Computed values

Within DSH, CdInGaSe₂Te₂ (#5) (-1.2% strain applied along the [001] axis) is found to have a calculated band-gap energy of 2.04 eV. Within HSE12+SOC, Sr2PdPtH8 (C2/m) is found to have a calculated smallest direct gap of 3.305 eV and a hole eff. mass (directional harmonic avg.) of 0.573 m_e. BaWAs3 (C2/m) was studied in r2SCAN+SOC, where its density of states N(E) averaged over approximately EF ± 0.2 eV equals 0.370 states/eV per atom. BaLaZn4 (P6/mmm) was studied in HSE, where its density of states N(E) averaged over approximately EF ± 0.2 eV equals 0.777 states/eV per atom. Within HSE, ScAu₅ (#189) is found to have a ΔHf of -0.40 eV atom⁻¹. Within GGA-PBEsol, TaW (P21/m) is found to have a λ of 0.385 and an electronic mean free path ℓ at 300 K of 10.78 nm. Within GGA-PBEsol, Pb₂Ti₃O₈ (#12) is found to have a calculated smallest direct gap of 1.723 eV. In₂Al₅As₄Bi₃ (#160) was studied in GGA-PBEsol, where its volume per atom equals 28.0 A^3/atom. Mo₄ZnSiC₂ (#187) was studied in GGA-PBEsol, where its volume per atom equals 12.8 A^3/atom. Within HSE, RbTlCuAuI4 (C2) (+1% uniaxial strain along [100], other dimensions held) (remark: without LO-TO splitting) is found to have an ω_max(Γ) of 243 cm-1. Hf₂PdSi₂ (#71) was studied in PET-OMat-S (machine-learned potential), where its ΔHf equals -0.85 eV atom⁻¹. Zn₂Ga₂O₅ (#160) ((10-10) in-plane biaxial strain of +3%, no out-of-plane cell relaxation) was studied in DD-r2SCANH+SOC, where its calculated band-gap energy equals 3.58 eV. Ca₅SeS₃Te (#8) (in the unit cell of Sr₅SeS₃Te) was studied in GGA-PBEsol, where its lowest optical phonon frequency at Γ (imaginary shown as negative) equals 55.05 cm-1, its average ε∞ equals 5.350 and its n_avg (long-wavelength limit, mean over directions) equals 2.313. Within r²SCAN, Na₄HgP₂ (#166) is found to have a volume per atom of 26.0 A^3/atom. In experiments on it, the volume is 26.32 Å³/atom (diffraction). GaAl2N3 (I4/mmm) (at 5 GPa) was studied in r²SCAN (remark: without LO-TO splitting), where its ω_max(Γ) equals 760 cm-1. Within HSE, stannite Cu₂HgSnSe₄ (#121) (+0.5% strain applied along the [110] axis) is found to have a calculated band-gap energy of 0.31 eV. In experiments on unstrained Cu2HgSnSe4 (tetragonal, I-42m), the band gap is 0.17 eV. InGa₂AlP₄ (#111) was studied in HSE, where its calculated band-gap energy equals 2.28 eV. Y₂CoPtB (#123) ((110) in-plane biaxial strain of +3%, no out-of-plane cell relaxation) was studied in GGA-PBEsol, where its lowest optical phonon frequency at Γ (imaginary shown as negative) equals -28.39 cm-1. ordered AlP₀.₅Sb₀.₅ (#160) was studied in PET-OMAD-S+D3(BJ) (machine-learned potential), where its volume per atom equals 23.7 A^3/atom. RuCuAl₆ (#225) was studied in HSE, where its lowest optical phonon frequency at Γ (imaginary shown as negative) equals 104.8 cm-1. AsTe₂ (#12) ([001]–[010] shear strain: +4.5%) was studied in vdW-DF3-opt1, where its lowest optical phonon frequency at Γ (imaginary shown as negative) equals 46.64 cm-1. Hf₂CoPtGe₂ (#156) was studied in r2SCAN-L, where its volume per atom equals 16.6 A^3/atom. Mg₂ZrN₂ (#164) (-3% strain applied along the [0001] axis) was studied in PET-OMat-S (machine-learned potential), where its E(ε) − E(0) equals 6.329 meV/atom and its uniaxial stress (tension positive) equals -4.936 GPa. Within r2SCAN+rVV10+SOC, Pb₂AlNbO₆ (#225) is found to have a volume per atom of 12.0 A^3/atom.